Simulation summary

* Zn3SSe2 (P3m1), As atom occupying a S lattice site (As_S), 1 out of 4: r2SCAN a 3.959 Å, lattice parameter c 9.672 Å, average distance from the dopant site to its 4 nearest neighbors 2.403 Å, change in average atomic volume 1.076 %
* HfZrTiN3 (Imm2): PBEsol a 3.135 Å, b-axis lattice constant 4.440 Å, lattice parameter c 9.403 Å, calculated density 9.125 g cm⁻³, average nearest-neighbor distance 2.188 Å, minimum nearest-neighbour distance 2.177 Å
* α-quartz SiO2 (P3221), N substituting for O, 1 in 18: PBEsol a 4.987 Å, lattice parameter c 5.459 Å, average distance from the dopant site to its 2 nearest neighbors 1.707 Å, change in average atomic volume 0.648 %
* Ta2WVP4 (P3m1): PBEsol a 3.228 Å, lattice parameter c 12.90 Å
* HfNiSi2 (Pmn2_1): PBE a 3.864 Å, b-axis lattice constant 5.697 Å, lattice parameter c 5.169 Å, calculated density 8.561 g cm⁻³, average nearest-neighbor distance 2.462 Å, minimum nearest-neighbour distance 2.374 Å
* Cd3MnTe4 (Pmm2): r2SCAN a 4.595 Å, b-axis lattice constant 9.194 Å, lattice parameter c 6.488 Å
* Pb4SnS2Se3 (C2/m): r2SCAN a 7.428 Å, b-axis lattice constant 4.289 Å, lattice parameter c 17.68 Å
* Mg2SnGeO6 (R3), Sb atom occupying a Mg lattice site (Sb_Mg) (site 2 of 2), 1 out of 8: PBEsol a 5.218 Å, lattice parameter c 14.04 Å, average distance from the dopant site to its 6 nearest neighbors 2.285 Å, change in average atomic volume 4.709 %
* zinc blende CdO: r2SCAN a 5.094 Å
* InScZnO4 (R3m): r2SCAN a 3.412 Å, lattice parameter c 26.45 Å
* Sb2S3 (C2/m): r2SCAN+D3(BJ) a 14.31 Å, b-axis lattice constant 3.789 Å, lattice parameter c 9.439 Å, calculated density 4.448 g cm⁻³, average nearest-neighbor distance 2.483 Å, angle between the a and c axes of the conventional cell 97.71 degrees [measured: Sb2S3 (black, Pnma): density 4.6 g/cm³ (298 K)]
* YScInN3 (P3m1): PBE a 3.357 Å, lattice parameter c 8.045 Å
* cubic Laves phase LuAl2 (Fd-3m): r2SCAN a 7.705 Å [measured: a = 7.742 Å (powder XRD)]
* Mg6S2Se3Te (P3m1), Cl atom occupying a Se lattice site (Cl_Se) (site 1 of 3), 1 out of 12: r2SCAN a 4.197 Å, lattice parameter c 20.55 Å, average distance from the dopant site to its 4 nearest neighbors 2.655 Å, change in average atomic volume 0.279 %
* SiC (I-4m2), (001) biaxial strain, ε∥ = -1.2%: PBE a 3.060 Å, lattice parameter c 4.426 Å
* PtPdSi2 (P2_1/m), Fe atom occupying a Pd lattice site (Fe_Pd), (010) biaxial strain ε∥ = -3% (ordered-cell indexing), 1 of 8 sublattice sites: PBEsol a 5.376 Å, b-axis lattice constant 3.644 Å, lattice parameter c 5.799 Å, average distance from the dopant site to its 10 nearest neighbors 2.542 Å, change in average atomic volume -1.144 %